DFT results

[r²SCAN+SOC] SrIrCuZn (R3m, rhombohedral): energy of formation = -0.24 eV/atom
[vdW-DF3-opt1] β-diniobium carbide (remark: doubtful: it includes the strain energy of another functional's geometry): energy of formation = -0.56 eV/atom; vs experiment: Nb2C (phase not stated): formation enthalpy -45.4 kcal/mol, or -0.656 eV/atom (298 K)
[r²SCAN+SOC] Y2Au2Hg3 (C2/m, monoclinic) (remark: doubtful: it includes the strain energy of another functional's geometry): energy of formation = -0.64 eV/atom
[DFT (LDA)] Rh3Cu (P-6m2) (remark: doubtful: it includes the strain energy of another functional's geometry): energy of formation = 0.09 eV/atom
[DFT-r2SCAN] ScRhAu2 (I-4m2, tetragonal): energy of formation = -0.68 eV/atom
[DFT-r2SCAN] Mg6TlIn3Ga6 (C2) (remark: doubtful: it includes the strain energy of another functional's geometry): energy of formation = -0.04 eV/atom
[PET-OMAD-S (machine-learned potential)] Zr4AsN3 (Pm-3m, cubic): energy of formation = -1.30 eV/atom
[DFT-r2SCAN] SrMg5P4 (P-3m1, trigonal): energy of formation = -0.96 eV/atom
[optB88-vdW] Sc3Ni4Ge2Si2 (Immm, orthorhombic) (remark: doubtful: it includes the strain energy of another functional's geometry): energy of formation = -0.80 eV/atom
[r²SCAN+D3(BJ)+SOC] La4Y4BiSb3 (I4mm, tetragonal): energy of formation = -1.01 eV/atom
[PBEsol+D3] Ga4As2PBi (P-42m, tetragonal): energy of formation = -0.18 eV/atom
[DFT-r2SCAN] PdCo2NiGe2 (P3m1, trigonal) (remark: doubtful: it includes the strain energy of another functional's geometry): energy of formation = -0.13 eV/atom
[DFT-HSE06] Pb10Mg2Te5Se6S (I4mm, tetragonal): energy of formation = -0.59 eV/atom
[SevenNet-l3i5 (machine-learned potential)] HfTeH2 (R3m): energy of formation = -0.36 eV/atom
[PBEsol+D3] NaSbSeS (P2/m, monoclinic) (remark: doubtful: it includes the strain energy of another functional's geometry): energy of formation = -0.78 eV/atom
[DFT-PBEsol] Pd5AuAl6 (P2/m, monoclinic): energy of formation = -0.81 eV/atom
[r²SCAN+D3(BJ)] Hf4ZrS10 (C2/m, monoclinic): energy of formation = -1.89 eV/atom
[DFT-HSE06] magnesium silicide (P-62m, hexagonal) (remark: doubtful: it includes the strain energy of another functional's geometry): energy of formation = -0.11 eV/atom; vs experiment: Mg2Si (Fm-3m): formation enthalpy -67 kJ/mol
[SevenNet-l3i5 (machine-learned potential)] YFePdSi2 (I-4m2, tetragonal): energy of formation = -0.76 eV/atom
[DFT-r2SCAN] Zn2Sn2AsSb3 (C2, monoclinic): energy of formation = -0.14 eV/atom
[MACE-MPA-0+D3(BJ) (machine-learned potential)] mercurous sulfate (P2/c, monoclinic): energy of formation = -1.15 eV/atom; vs experiment: formation enthalpy -741.99 kJ/mol (298 K)
[DFT-r2SCAN] Mn4Co3Ni (Fmm2): energy of formation = 0.33 eV/atom
[DFT-PBEsol] Na2MnH6 (Fm-3m, cubic): energy of formation = -0.05 eV/atom
[PET-MAD-S 1.6 (machine-learned potential)] PtInF6 (C2/m, monoclinic), 2D sheet, 1 layer thick (remark: doubtful: it includes the strain energy of another functional's geometry): energy of formation = -1.91 eV/atom